Calculated properties

zinc-blende MgSe (F-43m), (110) surface, 10.5 Å film by PBE+D3(BJ) (remark: doubtful: it includes the strain energy of another functional's geometry) => surface formation energy 0.7 J/m^2
wurtzite AlN (P6_3mc, no. 186), (10-10) slab, 5.4 Å thick film by RPBE => electron affinity 2.9 eV [expt.: AlN (wurtzite, P63mc): electron affinity 1.9 eV (298 K)]
MoTe2, two-dimensional structure by HSE06@PBE => computed width of the largest electronic gap close to E_F 1.703 eV, computed E_LUMO − E_HOMO 1.703 eV
Zr2SnGeO8 (I-42m) by DFT (PBE) => E_form -2.4 eV per atom
Ga4Al3BN4As4 (P3m1) by WC => density of electronic states g(E) within roughly 0.4 eV on either side of the Fermi level 0.121 states/eV per atom
α′-CoFe, (110) slab, 4.0 Å thick film by DFT (PBE) => density of electronic states g(E) within roughly 0.2 eV on either side of the Fermi level 0.770 states/eV per atom, electron spin polarization in an energy window around E_F -57.62 %, maximum site-projected spin moment 2.821 Bohr magnetons
WSeS (P-3m1, no. 164), two-dimensional structure, 3 ML by HSE06@PBE (remark: doubtful) => electron affinity 3.3 eV
MnP-type NiSi by DFT (PBE) => mean atomic volume 12 A^3/atom [expt.: volume 12.15 Å³/atom (diffraction)]
GaAl2P3 (Imm2, no. 44), (010) slab, 11.6 Å thick film by WC => electron affinity 4.4 eV
Al4N3As (Amm2, no. 38) by DFT (PBE) => mass density 3.497 g/cc, average distance from each atom to its closest neighbor 1.991 Å, a 3.275 Å, b-axis length 6.808 Å, cell parameter along the c axis 9.578 Å, N–neighbour distance averaged over the 4 closest atoms 1.987 Å
rutile VO2 (P42/mnm), (001) surface, 5.6 Å film by DFT (PBEsol) => density of electronic states g(E) within roughly 0.2 eV on either side of the Fermi level 0.491 states/eV per atom, electron spin polarization in an energy window around E_F 93.27 %, maximum site-projected spin moment 0.809 Bohr magnetons
Ga2Al2N3P (P3m1, no. 156), (11-20) slab, 6.6 Å thick film by DFT-LDA (remark: doubtful: it includes the strain energy of another functional's geometry) => surface formation energy 1.1 J/m^2
MgTa2O6 (P42/mnm), (001) surface, 18.4 Å film by HSE06@PBE => computed bandgap 4.7 eV [expt.: MgTa2O6 (P42/mnm): optical gap 4.28 eV (at an unstated temperature, from the absorption edge in transmission, on a single crystal)]
ordered Mg0.5Zn0.5O (R3m, no. 160), (11-20) slab, 8.2 Å thick film by rigid-ion Morse (force field) => surface formation energy 1.3 J/m^2
LuNi4P2 (P4_2/mnm, no. 136), (001) slab, 3.5 Å thick film by r2SCAN meta-GGA (remark: doubtful) => density of electronic states g(E) within roughly 0.2 eV on either side of the Fermi level 0.704 states/eV per atom
AgInSe2 (P4/nmm), (100) surface, 5.9 Å film by DFT (PBEsol) => E_vac − E_F 4.8 eV
AlGa5Se6, Se_Ga^{×} (site 3 of 3) in a sheet, 36-atom simulation cell by HSE06@PBE (remark: doubtful) => electron affinity 4.9 eV
SrZn2Ag (P4/mmm, no. 123), (110) slab, 9.7 Å thick film by r2SCAN meta-GGA => E_vac − E_F 2.9 eV
PdPtGe2 (Pmn2_1, no. 31) by LAK (remark: doubtful: it includes the strain energy of another functional's geometry) => E_form -0.4 eV per atom
ordered W0.5Mo0.5S1.5Se0.5 (P3m1, no. 156), Se_Mo^{×}, 24-atom supercell, referenced to the pure elements by PBE+D3(BJ) => defect formation energy 5.9 eV
ordered Cd0.75Hg0.25Te (R3m, no. 160), Se_Te (site 1 of 4), site fraction 1/16 by PBE+D3(BJ) (remark: doubtful: it includes the strain energy of another functional's geometry) => energy of substitution -0.1 eV
LiAlO2 (P4_12_12, no. 92) by PBE+D3(BJ) (remark: doubtful: it includes the strain energy of another functional's geometry) => E_form -2.8 eV per atom [expt.: formation enthalpy -1190 kJ/mol, or -3.08 eV/atom (298 K, Kubaschewski's thermochemical tables)]
4Hb-TaSe2 by revTPSS => density of electronic states g(E) within roughly 0.4 eV on either side of the Fermi level 0.525 states/eV per atom
NiFe, slab cut parallel to the (001) plane, thickness ≈ 9 Å, indexed as {110} in the underlying cubic cell by DFT-LDA => computed bandgap 0.0 eV